Simulation summary

formula  symmetry  system  method  remark  result  expt.
Al3N6Sc2Y  Cm, No. 8  -  PET-OMat-S (machine-learned potential)  -  formation enthalpy -1.43 eV atom⁻¹  -
Ge2Sc2Se5  P-3m1, No. 164  -  PET-MAD-S 1.6 (machine-learned potential)  doubtful: it includes the strain energy of another functional's geometry  formation enthalpy -1.11 eV atom⁻¹  -
CoPd  R-3m, No. 166  -  rSCAN  doubtful: it includes the strain energy of another functional's geometry  relative energy E_rel (reference: P-6m2 structure) 6.61 meV per atom  -
AuBiPdSn  P3m1, No. 156  -  MACE-MPA-0 (machine-learned potential)  -  B0 76 GPa  -
NbMo7  C2/m  -  MACE-MPA-0 (machine-learned potential)  -  B0 303 GPa  -
CoAgCu  P3m1  -  DFT-PBEsol  not the ground state  ρ 9.836 g/cm^3; mean NN distance 2.532 angstrom; lattice constant a 2.636 angstrom; c-axis lattice parameter 6.464 angstrom; average distance from the Ag site to its 12 nearest neighbors 2.677 angstrom  -
RhCo  R-3m  -  DFT-PBE  -  DOS near EF (about ±0.2 eV) 1.485 states/eV per atom; average Fermi velocity 3.473 10⁵ m/s; electron spin polarization in an energy window around EF -31.83 %; maximum site-projected spin moment 1.905 μB  -
Bi2GeS2Te2  -  two-dimensional (2D) nanosheet, +3.2% uniaxial strain in its plane, at right angles to a shortest lattice vector, other dimensions held  DFT-PBEsol  doubtful  ionization energy 5.64 eV  -
CGe7Pb2Si6  P3m1, No. 156  -  DFT-PBE  doubtful: it includes the strain energy of another functional's geometry  formation enthalpy 0.34 eV atom⁻¹  -
t-zirconia  -  -0.75% uniaxial strain along [110]  PET-MAD-S 1.6 (machine-learned potential)  -  average volume per atom 11.3 Å³ per atom  unstrained ZrO2 (P42/nmc): volume = 11.13 Å³/atom (diffraction)
Bi2SeTe2  -  two-dimensional (2D) nanosheet, +1.6% biaxial strain in its plane  DFT (LDA)  -  calculated lowest direct band-gap energy E_dir 1.074 eV  -
CoNiSn8  C222  -  SevenNet-l3i5 (machine-learned potential)  -  G_VRH 12.55 GPa; polycrystalline Young's modulus (Hill) 35.17 GPa; Poisson's ratio νH in the Hill approximation 0.401; polycrystalline longitudinal sound velocity 3.133 km/s; polycrystalline transverse sound velocity 1.276 km/s; Debye temperature from elastic wave velocities 151.2 K  -
InGaSe2  P-6m2  -  SevenNet-0+D3(BJ) (machine-learned potential)  without LO-TO splitting  highest Γ-point phonon frequency 265 1/cm  -
BaF4Sr  P4/mmm, No. 123  -  DFT-PBEsol  -  single-crystal elastic constant C33 113.0 GPa; single-crystal elastic constant C44 27.97 GPa; Poisson's ratio νH in the Hill approximation 0.308; polycrystalline longitudinal sound velocity 4.753 km/s; polycrystalline transverse sound velocity 2.504 km/s; Debye temperature from elastic wave velocities 319.3 K  -
MnO6WY  C2/c, No. 15  -  PBE+U  -  maximum site-projected spin moment 3.850 μB  -
HfTi3Si4  Pm  -1.2% uniaxial strain along [001]  DFT-PBEsol  -  lattice constant a 5.045 angstrom; unit-cell edge length b 3.670 angstrom; c-axis lattice parameter 6.488 angstrom; ρ 6.005 g/cm^3; mean NN distance 2.492 angstrom; shortest Si–X distance (X in the first shell) 2.398 angstrom  -